First-principles data

SnGeBi4Te8 (Cm)
functional: SevenNet-l3i5+D3(BJ) (machine-learned potential)
volume: 32.3 Å3/atom

beta-InGaO3
functional: DFT (PBE)
volume: 12.9 Å3/atom
expt.: InGaO3 (P63/mmc): volume 11.42 Å³/atom (diffraction)

GaVC2 (P3m1)
functional: SevenNet-l3i5 (machine-learned potential)
volume: 11.7 Å3/atom

orthorhombic CuInF4 (Cmmm)
functional: SevenNet-l3i5 (machine-learned potential)
volume: 14.6 Å3/atom